Simulation summary

Ga2AlP3 (gallium aluminum phosphide) in I-4m2, no. 119
functional: MACE-MPA-0 (machine-learned potential)
remark: without LO-TO splitting
highest zone-center phonon frequency: 429 cm⁻¹

Nb3AsP2 in Cm, no. 8
functional: PET-MAD-S 1.6 (machine-learned potential)
remark: without LO-TO splitting
highest zone-center phonon frequency: 376 cm⁻¹

CuGaZn intermetallic in Pmmm, no. 47
functional: PET-OMAD-S (machine-learned potential)
remark: without LO-TO splitting
highest zone-center phonon frequency: 262 cm⁻¹

CuCo intermetallic in R-3m, no. 166
functional: MACE-MPA-0 (machine-learned potential)
remark: without LO-TO splitting
highest zone-center phonon frequency: 251 cm⁻¹

anduoite (RuAs2), uniaxial strain ε = +1.5% along [010]
functional: GGA-PBE
remark: without LO-TO splitting
highest zone-center phonon frequency: 286 cm⁻¹

Si5C4Ge in R3m, no. 160
functional: PET-MAD-S 1.6 (machine-learned potential)
remark: without LO-TO splitting
highest zone-center phonon frequency: 884 cm⁻¹

2H-AgAlO2, under biaxial strain of +1.5% in the (0001) plane
functional: GGA-PBEsol
remark: without LO-TO splitting
highest zone-center phonon frequency: 763 cm⁻¹
measured: unstrained AgAlO2 (3-layer polytype, R-3m): highest zone-centre phonon = 711 cm⁻¹ (powder, Raman)

OsRuAl4 in C2/m, +3.6% shear strain between [010] and [100]
functional: PET-MAD-S 1.6 (machine-learned potential)
remark: without LO-TO splitting
highest zone-center phonon frequency: 461 cm⁻¹

ScGaAl2N4 in P3m1
functional: PET-OMAD-S (machine-learned potential)
remark: without LO-TO splitting
highest zone-center phonon frequency: 780 cm⁻¹

1T-PtS2, under biaxial strain of -3.6% in the (0001) plane, other dimensions fixed
functional: GFN1-xTB (tight binding)
remark: without LO-TO splitting
highest zone-center phonon frequency: 306 cm⁻¹
measured: PtS2 (P-3m1): highest zone-centre phonon = 343 cm⁻¹ (film, Raman)

MgZnO2 (magnesium zinc oxide) in Pmc21, no. 26
functional: rigid-ion Morse (force field)
remark: without LO-TO splitting
highest zone-center phonon frequency: 641 cm⁻¹

YScAl2O6 (yttrium scandium aluminum oxide) in P-3m1, no. 164
functional: SevenNet-l3i5 (machine-learned potential)
remark: without LO-TO splitting
highest zone-center phonon frequency: 752 cm⁻¹